Calculated properties

Task: estimate the rMS-RPBEl result for neutral H in an interstitial position (H_{i}) in Ba4Se2IBr [P2/m, #10] (periodic cell with 32 atoms).
Answer: density of states within about 0.4 eV of the Fermi level 0.425 states/eV per atom

Q: What does HSE06 give for Cd2Pb4S3Se3 [C2/m, #12]?
A: The calculated smallest direct gap is 1.162 eV and the hole mass (harmonic mean over directions) is 0.258 m_e.

Q: What does HSE06 give for the (110) Bi2Pt surface [Pnnm, #58] (slab thickness = 8.6 Å)?
A: The calculated band gap is 0.00 eV.
Experiment gives bulk Bi2Pt (Pa-3) a band gap of 0 eV (a metal, no gap).

Q: What does HSE06 give for the (110) Mn2NbZr surface [Fm-3m, #225] (slab thickness = 4.4 Å)?
A: The magnetic moment is 1.11 μB per atom.

Task: estimate the HISS result for the (0001) surface of Co3Ni [P63/mmc] (7.9 Å film) (remark: doubtful: the cells may be in different spin or electronic states, so their differences needn't come from the stated change).
Answer: density of states within about 0.2 eV of the Fermi level 0.233 states/eV per atom, spin polarisation near the Fermi level -5.57 % and largest spin moment on one atom 2.155 μB

Q: What does r2SCAN give for Hg2Sn4SeS2Te3 [Pm, #6]?
A: The electron effective mass is 0.16 electron masses.

Q: What does r2SCAN+SOC give for LaSr2Te3 [P-3m1, #164]?
A: The density of states within about 0.2 eV of the Fermi level is 0.355 states/eV per atom.

Task: estimate the ωB97X result for HgS [Pmn21, #31].
Answer: calculated widest gap near the Fermi level 5.600 eV and calculated gap between filled and empty levels 5.600 eV
Measurements on HgS (α (trigonal)) find a band gap of 2.0 eV.

Task: estimate the HSE06 result for the (0001) Co3Mn surface [R-3m, #166] (slab thickness = 3.9 Å).
Answer: magnetic moment 2.49 μB per atom

Q: What does r2SCAN give for HfRhPtIn [I-4m2]?
A: The formation energy is -0.87 eV per atom.

Q: What does r2SCAN+rVV10 give for HfRh2Co [P4/mmm]?
A: The density of states within about 0.4 eV of the Fermi level is 0.619 states/eV per atom, the spin polarisation near the Fermi level is -40.76 % and the largest spin moment on one atom is 2.094 μB.

Task: estimate the r2SCAN+D3(BJ) result for Sb substituting for Se (site 4 of 7) in Hf2Zr3Se7Te3 [P1] (1 in 14).
Answer: density of states within about 0.4 eV of the Fermi level 0.197 states/eV per atom